{"compound": "Si6TiWZr", "space_group": "P2, #3", "method": "MS-PBEl", "DOS within ~0.2 eV of E_F [states/eV per atom]": 0.249}
{"compound": "ZrSi2O6", "space_group": "P-31m", "method": "PET-OMAD-S (machine-learned potential)", "average volume per atom [Å³ per atom]": 9.4}
{"compound": "MoReS3Te", "space_group": "P3m1, #156", "method": "r2SCAN+D3(BJ)-ATM", "average volume per atom [Å³ per atom]": 19.4}
{"compound": "Al2Se3", "space_group": "R-3c, #167", "system": "on the lattice of Cr2Se3", "method": "r²SCAN", "min. optical phonon freq. at Γ (imag. as negative) [cm-1]": 117.0}
{"compound": "FeIr2Rh", "space_group": "I-4m2, #119", "system": "at 6 GPa", "method": "mBEEF", "DOS within ~0.2 eV of E_F [states/eV per atom]": 0.709, "average Fermi velocity [10⁵ m/s]": 4.087, "degree of spin polarisation around E_F [%]": 13.85, "maximum site-projected spin moment [μB]": 3.095}
{"compound": "FH2K3", "space_group": "I4/mmm, #139", "method": "PET-MAD-S 1.6 (machine-learned potential)", "average volume per atom [Å³ per atom]": 20.8}
{"compound": "Au5Ca", "space_group": "P6/mmm, #191", "method": "PBEsol+SOC", "average volume per atom [Å³ per atom]": 19.9}
{"compound": "MgHfCu4Zn2", "space_group": "P4/mmm", "method": "GAM", "formation energy from the elements [eV per atom]": -0.06}
{"compound": "Cd5HgSe8Zn2", "space_group": "P3m1, #156", "method": "PBEsol", "min. optical phonon freq. at Γ (imag. as negative) [cm-1]": 15.95, "lattice thermal conductivity at 300 K, averaged over x, y and z [W m⁻¹ K⁻¹]": 1.883, "κ_L perpendicular to c at 300 K [W m⁻¹ K⁻¹]": 2.146, "lattice thermal conductivity κ_L along c at 300 K [W m⁻¹ K⁻¹]": 1.357, "isotropic average of the lattice thermal conductivity tensor at 300 K in the absence of isotopic disorder [W m⁻¹ K⁻¹]": 1.911}
{"compound": "F6FeNb", "space_group": "Fm-3m, #225", "system": "-1% biaxial strain in the (001) plane", "method": "LDA", "average volume per atom [Å³ per atom]": 15.1, "experiment": "unstrained F6FeNb (R-3): volume = 14.85 Å³/atom (diffraction)"}
{"compound": "Ta2MoSi2", "space_group": "P4/mbm", "method": "vdW-DF-C09", "formation energy from the elements [eV per atom]": -0.50}
{"compound": "Al5InP6", "space_group": "C222, #21", "method": "PET-OMat-S+D3(BJ) (machine-learned potential)", "average volume per atom [Å³ per atom]": 21.0}
{"compound": "TiAg2", "space_group": "P6/mmm", "method": "BEEF-vdW", "C13 [GPa]": 38.43, "C33 [GPa]": 217.6, "C44 [GPa]": 16.51, "ν_H": 0.350, "polycrystalline longitudinal elastic wave velocity v_l [km s⁻¹]": 4.127, "aggregate shear-wave velocity V_S [km s⁻¹]": 1.983}
{"compound": "Al2CuPt2", "space_group": "P3m1, #156", "method": "HSE12s", "calculated energy gap [eV]": 0.00}
{"compound": "Mg3NbO8Sb", "space_group": "R3m, #160", "method": "HSE06", "conduction-band effective mass [m_0]": 0.40}
{"compound": "ZrPtPdIn", "space_group": "F-43m", "method": "HSE03", "average volume per atom [Å³ per atom]": 17.9}